Calculated properties

PbSn3Te4 (Pm-3m) / r2SCAN+rVV10 / net magnetic moment: 0.00 μB per atom
CaCuF4 (I4/mcm) / r2SCAN+U / density: 4.00 g/cm³ / energy above competing phases: -13 meV/atom
Mn4Al11 (P-1) / r²SCAN / volume: 14.2 Å³ per atom [measured: volume = 14.45 Å³/atom (diffraction)]
CdIn₂SnAs₄ (I4̄2m, no. 121) / r²SCAN / bulk modulus: 56 GPa